Calculated properties

| compound | symmetry | system | functional | remark | result | measured |
|---|---|---|---|---|---|---|
| trirutile CoSb2O6 | - | - | r2SCAN+U | - | computed minimum direct energy gap 1.18 eV; computed E_g (with SOC) 1.18 eV | optical gap = 1.82 eV (powder, UV-visible spectroscopy) |
| Nd10S19 | P42/n, tetragonal | N-on-S substitution (NS), 8g position, fractional coordinates 0.08, 0.61, 0.75, growth environment where the defect forms most readily | r2SCAN with HSE06 band edges | - | formation energy at the VBM for charge state -1 3.56 eV | - |
| zinc-blende GaAs | F-43m | B on Ga's site next to O on As's site | DFT-HSE06 | B_Ga–O_As(-3) has rearranged away from the named sites; shallow levels aren't counted | most negative stable charge state -3 e | - |
| BiCuO2 | P21/m, monoclinic | Pb-on-Bi substitution (PbBi), growth conditions giving the lowest defect formation energy | r2SCAN+rVV10 with HSE06 band edges | - | formation energy at the VBM for charge state 0 1.28 eV; formation energy at the VBM for charge state -1 1.32 eV | - |
| SiC | F-43m, cubic | interstitial Au (Au_{i}) diffusion, 3C, charge state +1 | DFT-r2SCAN | - | 3D migration energy barrier E_m 1.77 eV | - |
| Ba2NdSbO6 | R-3, rhombohedral | Nd-on-Ba antisite defect (NdBa) | DFT-HSE06 | 4f levels left out | transition level (-/+) above E_v 4.34 eV; transition level (-/+) below E_c 1.39 eV | - |
| corundum-type Mg4Ta2O9 | P-3c1, trigonal | vacancy-mediated O self-diffusion, ion charge: -2, path: the easiest | r2SCAN on a learned potential's paths | - | barrier height for migration 1.28 eV | - |
| (110)-oriented Ca2PdO4 surface | Pbam, orthorhombic | terminated by Ca over O and O | DFT-r2SCAN | - | E − E_VBM of occupied surface states 0.59 eV; direction-averaged surface stress (tensile positive) 0.3 N/m | - |
| ScF3 | Pm-3m | interstitial Cu, in the growth that favours it most | r2SCAN with HSE06 band edges | further charges may be stable | defect formation enthalpy with the Fermi energy at midgap 1.33 eV | - |
| (10-10)-oriented MgZnSe2 surface | P3m1, trigonal | terminated by MgSe over ZnSe, from the bulk band edges | r2SCAN+rVV10 | - | electron affinity 3.65 eV | - |
| (100)-oriented Cs2MgCl4 surface | Pnma, orthorhombic | terminated by Cs over half a layer of Cl and Cs | r2SCAN+rVV10 | - | Δz of surface Cs (positive away from the slab center) -0.02 Å | - |
| La3WO7 | P21/m | (12-1) surface, ending in O over O and O, from the bulk band edges | DFT-HSE06 | - | electron affinity 2.36 eV | - |
| (131)-oriented CuMg5O6 surface | C2/m, monoclinic | terminated by CuMg5O6 over CuMg5O6, from the bulk band edges | DFT-HSE06 | - | electron affinity 1.85 eV | - |
| Mg2Ge3O8 | C2/m | Al on Ge's site, site 2a at 0 0 0 | r2SCAN with HSE06 band edges | further charges may be stable | unpaired-spin count for q = 0 1; unpaired-spin count for q = -1 0.00 | - |
| Sr2ScIrO6 | C2/m | (001) surface, ending in Sc over O | DFT-r2SCAN | - | work function φ 2.18 eV | - |
| Zn2Si2AsP3 | C2, monoclinic | Cr-on-Zn substitution (CrZn), growth conditions giving the lowest defect formation energy | r2SCAN with HSE06 band edges | - | defect formation enthalpy with the Fermi energy at midgap 1.04 eV | - |
| HfZrO4 | Pc | Ga on Hf's site next to Sc on Hf's site, an ordered alloy | DFT-r2SCAN | - | metastable double acceptor level (2-/-) above E_v 0.49 eV; metastable triple acceptor level (3-/2-) above E_v 4.73 eV | - |
| (111)-oriented CsCl-type CaPd surface | - | terminated by Pd over Ca and, on the other side, terminated by Ca over Pd | DFT-r2SCAN | - | surface energy averaged over both terminations 0.97 J/m²; tensile surface stress averaged over both faces and all in-plane directions 1.3 N/m | - |
| ZrO2 | - | interstitial Ti (Ti_{i}) diffusion, monoclinic, charge state +2 | RPA+ on HSE06's orbitals | If the spin changes on the way, to 2 unpaired electrons, the barrier in HSE06 could be as low as 2.35 eV; this method missed its lab check | barrier height for migration in the [1 0 1] direction 2.72 eV | - |
| (100)-oriented Sr2ZnBiP surface | P21/m, monoclinic | terminated by P over Sr, from the bulk band edges | r2SCAN+rVV10 | - | electron affinity 2.67 eV | - |
| SnB2O3F2 | P31m | (10-10) surface, ending in half a plane of SnO over BF | DFT-r2SCAN | - | empty surface state depth below E_C 0.38 eV; direction-averaged surface stress (tensile positive) 0.8 N/m | - |
| BaAl2O(BO3)2 | R32 | (10-14) surface, ending in AlO over O, from the bulk band edges | DFT-r2SCAN | - | electron affinity 1.21 eV | - |
| MgCd3S4 | P-43m | - | r2SCAN+rVV10 | - | formation energy relative to the convex hull 17 meV per atom; E_coh 3.26 eV atom⁻¹; calculated density 4.17 g/cc | - |
| C12H11CdCl2N5O3 | P-1, triclinic | neutral H vacancy (VH), 2i, frac. coords. 0.26 0.92 0.01, μ_H at the H-rich limit | r2SCAN+rVV10 | - | formation enthalpy 1.93 eV | - |